First-principles data

Crystal & Space group & measured & Method & Result \\
\hline
zinc pyrovanadate & #2 & - & r2SCAN & density 4.49 g/cm³; energy above competing phases 34 meV/atom; cohesive energy 5.14 eV/atom \\
hexagonal Laves phase Fe2Ta & - & band gap = 0 eV (metallic, no gap) & PBEsol & theoretical band gap 0.00 eV \\